At the PBE level, Ge1 Si1 Ti1 (C2/c) (+2% uniaxial strain along [001]) shows a volume of 15 Å3/atom.

According to PBEsol, ordered Hf₀.₅Zr₀.₅GeN₂ (Pmm2) has a volume of 12 Å3/atom.

When unstrained TaN (P63/mmc) is measured, the volume is 9.89 Å³/atom (diffraction). According to PBEsol, tantalum mononitride (P6₃/mmc) (-1.5% biaxial strain in the (0001) plane) has a volume of 10 Å3/atom.

At the rev-vdW-DF2 level, Ge1 Sb2 Se4 (R3m) shows a volume of 26 Å3/atom.

According to r2SCAN+SOC, Pb2Hf2P3Cl3 (P-6m2) has a volume of 23 Å3/atom.

According to PBEsol, ordered In₀.₈Al₀.₂Sb (Imm2) (at 1.5 GPa) has a volume of 32 Å3/atom.

According to LDA, ordered HgS₀.₅Se₀.₂₅Te₀.₂₅ (Pmmm) has a volume of 22 Å3/atom.

At the SevenNet-l3i5 (machine-learned potential) level, TeMoO6 (P4mm) shows a volume of 14 Å3/atom.

According to PBEsol, Ba3 O9 Ti2 Zr1 (P4/mmm) (+1.5% biaxial strain in the (100) plane) has a volume of 14 Å3/atom.

At the PET-OMat-S (machine-learned potential) level, As1 Li2 O6 Ta1 (R3) (-1.2% biaxial strain in the (0001) plane) shows a volume of 10 Å3/atom.

Experimentally, Co2 Hf1 (Fd-3m) at ambient pressure has a volume of 13.68 Å³/atom (diffraction). According to PET-OMAD-S (machine-learned potential), Co2 Hf1 (Fd-3m) (at 9 GPa) has a volume of 12 Å3/atom.

At the PBE level, Pt1 Rh1 Ru2 (P3m1) shows a volume of 14 Å3/atom.

At the LDA level, Hg1 Mo1 Ta2 (Fm-3m) shows a volume of 17 Å3/atom.

According to r²SCAN, MnPtP (F-43m) has a volume of 17 Å3/atom.

According to MEAM (force field), L1₁-ordered PtCu (at 9 GPa) has a volume of 13 Å3/atom.

At the GFN1-xTB (tight binding) level, ordered Si₀.₀₆₂₅Ge₀.₉₃₇₅ (P3m1) (-1% biaxial strain in the (0001) plane) shows a volume of 24 Å3/atom.